{"compound": "MgHgS2", "space_group": "P-4m2, no. 115", "method": "DD-r2SCANH with spin-orbit coupling", "theoretical E_gap [eV]": 2.56}
{"compound": "Ba3Sr3Sb2N2", "space_group": "P63/mmc", "method": "DFT-r2SCAN", "theoretical E_gap [eV]": 1.03}
{"compound": "Pb15ZnZr16O48", "space_group": "Imm2", "method": "DFT-HSE06", "theoretical E_gap [eV]": 4.02}
{"compound": "Ba2Cu2O3", "space_group": "C2/m, no. 12", "method": "DFT-HSE06", "theoretical E_gap [eV]": 3.53}
{"compound": "distrontium germanide (Sr2Ge)", "space_group": "Pnma, no. 62", "method": "DFT-HSE06", "theoretical E_gap [eV]": 0.74}
{"compound": "FeNbSe3", "space_group": "P2_1/m, no. 11", "method": "DFT-HSE06", "theoretical E_gap [eV]": 0.00}
{"compound": "LaAl2Ge2", "space_group": "P-3m1, no. 164", "method": "r2SCAN+rVV10", "theoretical E_gap [eV]": 0.00, "experimental value": "band gap 0 eV (a metal, no gap)"}
{"compound": "Cu16Zn8Ge7SiS32", "space_group": "P-42m, no. 111", "method": "r2SCANh", "theoretical E_gap [eV]": 1.60}
{"compound": "Sr8Cr7O28(SO4)", "space_group": "P1, no. 1", "method": "evGW0", "theoretical E_gap [eV]": 5.97}
{"compound": "Ba3Sc4O9", "space_group": "R-3, no. 148", "method": "an optimally tuned hybrid with spin-orbit coupling", "theoretical E_gap [eV]": 5.73}
{"compound": "LaZn5", "space_group": "P6/mmm", "method": "DFT-r2SCAN", "theoretical E_gap [eV]": 0.00}
{"compound": "InAlS3", "space_group": "P6_1, no. 169", "method": "DFT-HSE06", "theoretical E_gap [eV]": 3.44}
{"compound": "Sr3CaHf4O12", "space_group": "Pm, no. 6", "method": "DD-RSH-CAM with spin-orbit coupling", "theoretical E_gap [eV]": 7.27}
{"compound": "ErCrF6", "space_group": "Fm-3m, no. 225", "method": "r2SCAN+U", "remark": "4f levels left out", "theoretical E_gap [eV]": 4.02}
{"compound": "diboron trioxide-I", "method": "DFT-HSE06", "theoretical E_gap [eV]": 8.47, "experimental value": "band gap 9.0 eV (α, hexagonal)"}
{"compound": "MnAlSiO5", "space_group": "Pnnm, no. 58", "method": "DFT-HSE06", "theoretical E_gap [eV]": 3.95}
{"compound": "Sc2Sn3O9", "space_group": "P6_3/mcm, no. 193", "method": "DD-r2SCANH with spin-orbit coupling", "theoretical E_gap [eV]": 3.60}
{"compound": "CNSF5", "space_group": "Pnma, no. 62", "method": "DD-RSH-CAM", "theoretical E_gap [eV]": 11.46}
{"compound": "AgZnInTe3", "space_group": "C222, no. 21", "method": "DFT-HSE06", "theoretical E_gap [eV]": 1.02}
{"compound": "Ca2CdS3", "space_group": "Fdd2", "method": "DFT-r2SCAN", "theoretical E_gap [eV]": 3.18}
{"compound": "K2MgHfO4", "space_group": "P2/m", "method": "DFT-r2SCAN", "theoretical E_gap [eV]": 4.15}
{"compound": "TlBS2", "space_group": "R-3m, no. 166", "method": "r2SCAN+rVV10", "theoretical E_gap [eV]": 2.01}
{"compound": "Lu(SeO3)Cl", "space_group": "Pnma", "method": "DFT-HSE06", "theoretical E_gap [eV]": 6.14}
{"compound": "Mn16FeCr7O32", "space_group": "P-1, no. 2", "method": "DFT-HSE06", "theoretical E_gap [eV]": 2.73}
{"compound": "Mg16Hf7TcO32", "space_group": "C2/m, no. 12", "method": "HSEsol", "theoretical E_gap [eV]": 3.60}
{"compound": "KYSiS4", "space_group": "P21", "method": "DFT-r2SCAN", "theoretical E_gap [eV]": 3.22}
{"compound": "Ba4PtO6", "space_group": "R-3c, no. 167", "method": "DFT-r2SCAN", "theoretical E_gap [eV]": 2.21}
{"compound": "Bi16MnTi15O56", "space_group": "P-1, no. 2", "method": "DFT-HSE06", "theoretical E_gap [eV]": 2.97}
{"compound": "LiThCu4", "space_group": "F-43m, no. 216", "method": "DFT-r2SCAN", "theoretical E_gap [eV]": 0.00}
{"compound": "Ba7Sr8VO16", "space_group": "R-3m, no. 166", "method": "r2SCAN0", "theoretical E_gap [eV]": 3.58}
{"compound": "Zn2Mn2Nb2O9", "space_group": "P-3c1, no. 165", "method": "DFT-HSE06", "theoretical E_gap [eV]": 3.02}
{"compound": "Ca5LaGeSbN2", "space_group": "Pmmm, no. 47", "method": "DFT-r2SCAN", "theoretical E_gap [eV]": 0.00}